MS2 run on Zr2Al [I4/mcm], under biaxial strain of +1% in the (001) plane finished: calculated band gap = 0.0 eV; vs measured: unstrained Zr2Al (phase not stated): band gap = 0 eV (metallic, no gap)
HSE06 run on ScInO3 [R3c], at the lattice parameters of InGaO3 finished: calculated band gap = 5.0 eV
LDA run on In2HfNbSi2 [P-3m1] finished: calculated band gap = 0.0 eV
PBEsol0 run on Cu2GaAlO4 [P-3m1] finished: calculated band gap = 3.6 eV; vs measured: CuAl0.5Ga0.5O2 (alloy, R-3m): band gap = 2.84 eV (optical absorption)
PBEsol run on ZnC6 [P6/mmm], at the lattice parameters of AgC6 finished: calculated band gap = 0.0 eV
mBJ run on geikielite (magnesium titanate) [R-3] finished: calculated band gap = 4.5 eV; vs measured: band gap = 3.7 eV (geikielite)
GW (G₀W₀@PBE) run on Cd2ZnTe3 [P3m1], -3.6% biaxial strain in the (0001) plane finished: calculated band gap = 1.1 eV
PBE0@PBE run on GeSi2N4 [Pm] finished: calculated band gap = 6.0 eV
r2SCAN run on ordered Ba0.5Ca0.5F2 [R-3m] finished: calculated band gap = 7.0 eV
PBE run on AuScI4 [C2/m] finished: calculated band gap = 0.3 eV
LDA run on HfGeO4 [Cmmm], on the lattice of HfSnO4 finished: calculated band gap = 0.8 eV
HSE06@PBE run on GeSn2N4 [P2_1/m], under uniaxial strain of +1% in the [001] direction finished: calculated band gap = 1.8 eV
PBEsol run on CrTi2ZrN4 [P2/m] finished: calculated band gap = 0.0 eV
PBE0@PBE run on WMo3S3Te5 [Pm], at 3 GPa finished: calculated band gap = 1.6 eV
GW (G₀W₀@PBE) run on ordered GaTe0.25Se0.75 [P3m1], under uniaxial strain of +1% in the [0001] direction finished: calculated band gap = 1.3 eV
rVV10 run on TaWMoS6 [P3m1] finished: calculated band gap = 0.0 eV
HSE06@PBE run on Na3AsS4 (sodium thioarsenate) [I-43m], at the lattice parameters of Na3SbS4 finished: calculated band gap = 2.8 eV
HSE06 run on InGaSSe [P3m1] finished: calculated band gap = 1.6 eV
PBEsol run on TiPd [Pm-3m], on the lattice of HfPd finished: calculated band gap = 0.0 eV
r2SCAN run on NaMgHBr2 [Pmmm] finished: calculated band gap = 4.4 eV
PBE run on Pb2MgS2Se [P-3m1], under biaxial strain of +3% in the (0001) plane finished: calculated band gap = 0.7 eV
GW (G₀W₀@PBE) run on ordered Ge0.25Si0.75C [P3m1] finished: calculated band gap = 2.7 eV
GW (G₀W₀@PBE) run on MgCdSSe [P3m1], biaxially strained by -2.4% in the (10-10) plane, cell otherwise fixed finished: calculated band gap = 2.5 eV
r2SCAN+rVV10 run on Ta2O5 [Cmmm], -0.5% biaxial strain in the (100) plane finished: calculated band gap = 2.6 eV; vs measured: unstrained Ta2O5 (phase not stated): band gap = 3.85 eV (crystalline)